DFT (r2SCAN) run on Ga2S3 (R-3c) finished: volume = 18.2 Å³ per atom [experimental value: Ga2S3 (Cc): volume 21.34 Å³/atom (294 K, diffraction)]
PBE+D3(BJ) run on Hf2Sn2Se3S5 (Cm) finished: volume = 23.4 Å³ per atom
PET-MAD-S 1.6 (machine-learned potential) run on Cd8SeS3Te4 (P3m1) finished: volume = 30.5 Å³ per atom
MACE-MPA-0 (machine-learned potential) run on CoPd (C2/m) finished: volume = 13.4 Å³ per atom